Simulation summary

According to r²SCAN, trigonal NbTaC(112̄0) surface (space group P3m1) (4.7 Å thick film) has a work function of 3.49 eV.
At the GGA-PBEsol level, the (100) surface of Cu6Zn (space group C2/m) (5.1 Å film) shows a theoretical band gap of 0.00 eV.
At the GGA-PBEsol level, triclinic AgAuPt₃ (space group P1̄) shows a density of states within about 0.4 eV of the Fermi level of 0.875 states/eV per atom and an energy of mixing from Au4Ag and Pt4Ag in the C2/m structure of 34.55 meV/atom.
At the optB88-vdW level, a sheet of monoclinic NbScS₄ (space group P2/m) (3 layers thick) shows a cleavage energy of 0.48 J/m².
At the HSEsol level, a neutral S-on-W antisite in a sheet of WS2 (36-atom cell) shows an ionization potential of 5.69 eV.
At the GGA-PBEsol level, a neutral Mg vacancy in cubic perovskite RbMgF3 (space group Pm-3m) (40-atom cell) shows a net spin moment of the cell of 2 μB and a largest spin moment on one atom of 0.192 μB.
At the GFN1-xTB (tight binding) level, S_{Mo}× in a sheet of ordered W₀.₅Mo₀.₅S₂ (36-atom supercell) shows a theoretical widest gap near the Fermi level of 0.665 eV and a theoretical gap between filled and empty levels of 0.519 eV.
At the GGA-PBE level, the (010) surface of HfSiO4 (space group Cmmm) (13.1 Å film) shows an ionization potential of 7.18 eV.
Experiment gives ZrN (Fm-3m) a work function of 3.9 eV. At the GGA-PBEsol level, rock-salt zirconium nitride(110) surface (space group Fm3̄m) (9.7 Å thick film) shows a work function of 2.77 eV.
When bulk GeTe (R3m) is measured, the optical gap is 0.8 eV (crystalline, approximate absorption edge, probably Burstein-shifted above the true gap). At the LAK level, alpha-germanium telluride(112̄0) surface (space group R3m) (10.4 Å thick film) shows a theoretical band gap of 0.78 eV.
At the GGA-PBE level, v_{O}× (site 2 of 2) in orthorhombic tin dioxide (space group Cmmm) (biaxially strained by -2.4% in the (110) plane, supercell of 24 atoms, oxygen-rich) shows a formation energy of 3.93 eV.
At the GGA-PBEsol level, NaLiZn3Te4 (space group P-43m) shows a hole mass (harmonic mean over directions) of 0.246 m_e, a shear modulus (Hill average) of 16.71 GPa, a Young's modulus (Hill average) of 43.30 GPa, an elastic constant C11 of 54.82 GPa, an elastic constant C12 of 25.42 GPa and an elastic constant C44 of 18.21 GPa.
At the GGA-PBE level, MgAl2 (space group P-3m1) shows a density of states within about 0.2 eV of the Fermi level of 0.366 states/eV per atom and a mean Fermi velocity of 11.56 10⁵ m/s.
According to GGA-PBEsol, In_{Al} (11-fold site) in orthorhombic Al₂Ta₃Sc₃N₂ (space group Amm2) (1 out of 6) has a lattice constant a of 8.648 Å, a lattice constant b of 3.244 Å, a lattice constant c of 11.05 Å, a mean distance from the doped site to its 11 nearest neighbours of 2.990 Å and a change in volume per atom of 0.886 %.
At the PET-OMat-S+D3(BJ) (machine-learned potential) level, monoclinic ordered In₀.₇₅Ga₀.₂₅Te₀.₅Se₀.₅ (space group Cm) shows a volume of 31.3 Å³ per atom.
According to GGA-PBEsol, Ga_{Ge} (next to 1 Mo, 5 Si and 4 W) in tetragonal ordered W₀.₅Mo₀.₅GeSi (space group P4mm) (dopant: Ga, 25%) has a lattice constant a of 3.241 Å, a lattice constant c of 8.080 Å, a mean distance from the doped site to its 10 nearest neighbours of 2.675 Å and a change in volume per atom of 0.204 %.
At the GLLB-SC level, hexagonal Mg₂PBr (space group P6̄m2) shows a mean electron effective mass of 0.33 electron masses.
At the GGA-PBE level, tetragonal TaTiC₂(110) surface (space group P4/mmm) (8.8 Å thick film) shows a surface energy of 1.51 J/m².
According to GGA-PBE, the (100) surface of GeSiO4 (space group P-421m) (4.4 Å film) has a mean distance to the nearest neighbour of 1.675 Å, a distance between the film's outermost nuclei of 3.799 Å and a shortest distance between two atoms of 1.629 Å.
Experiment gives MnCu2GeS4 (Pmn21) an ordered moment of 4.3 μB (for Mn, neutron diffraction). At the LDA level, wurtzstannite MnCu₂GeS₄ shows a largest spin moment on one atom of 4.248 μB.
According to GGA-PBEsol, v_{Cs}× in tetragonal KCsHCl (space group P4mm) (32-atom supercell) has a theoretical widest gap near the Fermi level of 3.009 eV and a theoretical gap between filled and empty levels of 0.000 eV.
According to GGA-PBEsol, bcc tantalum has a density of states within about 0.2 eV of the Fermi level of 1.309 states/eV per atom and a mean Fermi velocity of 6.095 10⁵ m/s.
At the LDA level, As_{Se} in hexagonal MoSSe (space group P6̄m2) (1 out of 8) (remark: doubtful) shows a net spin moment of the cell of 0.352 μB and a largest spin moment on one atom of 0.067 μB.
According to r²SCAN, monoclinic Li₄RbCsI₆ (space group C2/m) has a theoretical band gap of 4.28 eV.
According to rSCAN, orthorhombic MoW₅(010) surface (space group Cmmm) (6.8 Å thick film) has a density of states within about 0.2 eV of the Fermi level of 0.846 states/eV per atom.
According to GGA-PBE, orthorhombic Al₃Rh₂Ir (space group Cmmm) (remark: doubtful) has a density of states within about 0.4 eV of the Fermi level of 0.276 states/eV per atom.
According to r²SCAN, Al_{Ga} in tetragonal ordered In₀.₇₅Ga₀.₂₅Te (space group I4̄2m) (1 out of 4) has a theoretical widest gap near the Fermi level of 0.210 eV and a theoretical gap between filled and empty levels of 0.210 eV.
According to r²SCAN, F_{O} (2-fold site) in alpha-Sr₃P₂O₈ (dopant: F, 12.5%) has a net spin moment of the cell of 1 μB and a largest spin moment on one atom of 0.286 μB.
At the r²SCAN level, ScIn3N4 (space group Pm-3m) shows a volume of 12.3 Å³ per atom.
According to GGA-PBE, monoclinic Ca₄CTeI₂(010) surface (space group C2/m) (6.2 Å thick film) has an ionization potential of 3.05 eV.
According to GGA-PBEsol, IrCu (space group P-6m2) has a volume of 13.0 Å³ per atom.
At the SCAN level, v_{Se}× (site 2 of 3) in monoclinic ordered SnS₁.₂₅Se₀.₇₅ (space group Cm) (24-atom supercell, referenced to the pure elements) (remark: doubtful: it includes the strain energy of another functional's geometry) shows a formation energy of 1.38 eV.